DFT results

## trigonal sodium vanadium telluride NaVTe2 [P-3m1, #164]
GGA-PBE results
net magnetization: 0.50 μB per atom

## rhombohedral K2FeIO6 [R-3m, #166]
HSE results
net magnetization: 0.00 μB per atom

## cubic Cs2HfW(CN)6 [Fm-3m, #225]
r²SCAN results
formation enthalpy: -0.44 eV atom⁻¹

## orthorhombic FeO(OH) [Fdd2, #43]
r²SCAN results
max. atomic moment: 3.81 μ_B
volume magnetization μ0M: 0.00 T
magnetic energy difference ΔE = E_other − EFM (lowest-energy other order): -264 meV per magnetic atom
measured: FeO(OH) (α (goethite), Pnma): ordered moment 4 μB (for Fe); FeO(OH) (goethite, Pnma): saturation magnetisation 0.0025 T (weak moment from uncompensated spins at vacancies)

## tetragonal ArCuSe [P4/nmm, #129]
r²SCAN+D4 results
crystal density: 3.89 g cm⁻³
DOS(EF): 0.39 per eV per atom

## monoclinic Fe2O(PO4) [C2/c, #15]
PBE0 results
atomic volume: 11.2 Å3/atom
measured: volume 11.10 Å³/atom (diffraction)

## olivine-type Mg2SnS4
r²SCANh results
net magnetization: 0.00 μB per atom

## monoclinic potassium iron sulfide KFeS2 [C2/c, #15]
GGA-PBE results
atomic volume: 28.0 Å3/atom
measured: volume 24.80 Å³/atom (diffraction)